Simulation summary

[rev-vdW-DF2] ordered Ge0.75Sn0.25I2 (space group P3m1): density = 5.074 g/cm³, mean distance to the nearest neighbour = 3.066 Å, lattice constant a = 4.290 Å, lattice constant c = 27.75 Å, mean distance from the Ge site to its 6 nearest neighbours = 3.029 Å
[rSCAN] RhCo intermetallic (space group R-3m), pressure: 3 GPa: density of states within about 0.2 eV of the Fermi level = 1.053 states/eV per atom, mean Fermi velocity = 4.166 10⁵ m/s, spin polarisation near the Fermi level = -60.88 %, largest spin moment on one atom = 2.094 μB
[DFT-PBE] ordered Ta0.2Nb0.8P (space group R-3m): density = 7.219 g/cm³, mean distance to the nearest neighbour = 2.526 Å, lattice constant a = 3.585 Å, lattice constant c = 43.87 Å, mean distance from the P site to its 6 nearest neighbours = 2.534 Å
[DFT-PBEsol] AgCuSn2 intermetallic (space group Pmm2), lattice fixed to that of AgCuAl2: computed band gap = 0.0 eV
[MACE-MPA-0 (machine-learned potential)] ordered Nb0.5Ta0.5Al2 (space group Imma): lowest optical phonon at the zone centre (negative if imaginary) = 81.04 cm⁻¹
[r²SCAN+D3(BJ)] LaAgTi2O6 (lanthanum silver titanium oxide) (space group P4/mmm): formation energy = -3.0 eV per atom
[PET-OMat-S (machine-learned potential)] MnFeAs (manganese iron arsenide) (space group P4/nmm): volume = 14 Å³ per atom; vs experiment: volume 14.00 Å³/atom (diffraction)
[PET-MAD-S 1.6 (machine-learned potential)] Hf2TiGeO8 (space group P2), +0.75% uniaxial strain along [001]: energy relative to the unstrained cell = 0.191 meV/atom, uniaxial stress, positive in tension = 0.654 GPa
[DFT-r2SCAN] Mo3Nb2Cr3N8 (molybdenum niobium chromium nitride) (space group Pm) (remark: not the ground state): density of states within about 0.4 eV of the Fermi level = 0.270 states/eV per atom, spin polarisation near the Fermi level = -6.20 %, largest spin moment on one atom = 2.352 μB
[MACE-MPA-0 (machine-learned potential)] PtFe5 (space group Cmmm) (remark: without LO-TO splitting): highest zone-center phonon = 261 cm⁻¹
[DFT (LDA)] KInOSe (space group Pmm2), uniaxially strained by +1.2% along [100]: density of states within about 0.2 eV of the Fermi level = 0.171 states/eV per atom, mean Fermi velocity = 3.265 10⁵ m/s, energy relative to the unstrained cell = 0.882 meV/atom, uniaxial stress, positive in tension = 0.946 GPa
[r²SCAN+SOC] Zr3Ti4N7 (zirconium titanium nitride) (space group C2/m) (remark: doubtful: it includes the strain energy of another functional's geometry): formation energy = -1.9 eV per atom